First-principles data

compound; space group; system; theory; atomic volume [A^3/atom]; experimental value
CdO3Sn; C2/m, #12; -1% equibiaxial strain in (001); DFT-LDA; 13; -
O5V2; I4/mmm, #139; under 12 GPa; DFT (PBE); 14; O5V2 (Pmmn) at ambient pressure: volume 12.80 Å³/atom (292 K, diffraction)
Ba2BiS6Ta; Fm-3m, #225; -; MACE-MPA-0 (machine-learned potential); 28; -
AlB3N2P2; P3m1, #156; under 1 GPa; PET-OMat-S (machine-learned potential); 10; -
CrGa4; Im-3m, #229; -; DFT (PBEsol); 17; -
CdLa12Ni6; Im-3, #204; -; DFT (PBE); 28; -
AlGaPSb; Pmm2, #25; -; PET-OMat-S+D3(BJ) (machine-learned potential); 24; -
B2Ta; P63/mmc, #194; -; DFT (PBE); 10; B2Ta (P6/mmm): volume 8.81 Å³/atom (diffraction)
Ge3P8Sn3; R-3m, #166; -; MACE-MPA-0 (machine-learned potential); 22; -
AlC2Nb3; P63/mmc, #194; -; MACE-MPA-0 (machine-learned potential); 14; -
BiCaMn2Sb; P3m1, #156; uniaxial strain ∥ [11-20]: -0.8%; PET-OMat-S (machine-learned potential); 27; -
BaHfO6SrTi; Pmm2, #25; -; MACE-MPA-0 (machine-learned potential); 14; -
MoN2Zr; P-3m1, #164; +1% equibiaxial strain in (11-20); DFT-LDA; 11; -
TlAlTi2S6; Pmm2; -; DFT (PBEsol); 24; -
S3SeZn4; P3m1, #156; -; DFT (PBE); 21; -
N2NbTa; Imm2, #44; -1.5% equibiaxial strain in (001); PET-MAD-S 1.6 (machine-learned potential); 11; -
Fe5Ni2Pt3; P4/mmm, #123; under 5 GPa; DFT (PBEsol); 12; -
NiSbSnY; I-42d, #122; -; DFT (PBE); 24; -
NbS2Se2W; P3m1, #156; +0.8% equibiaxial strain in (0001); PBE+D3(BJ); 20; -
Hf3Zr2N5; R-3m; -1% biaxial strain in the (0001) plane; PET-MAD-S 1.6 (machine-learned potential); 12; -
hcp Cu; P63/mmc, #194; -; GFN1-xTB (tight binding); 14; Cu (Fm-3m): volume 11.60 Å³/atom (diffraction)
CSn5; Imm2, #44; under 2 GPa; PET-OMat-S (machine-learned potential); 28; -
CoSiTa; Pnma, #62; -; DFT (PBE); 13; -
Cd3Mg4O7; Imm2, #44; uniaxial strain ∥ [010]: -1%; DFT (PBEsol); 14; -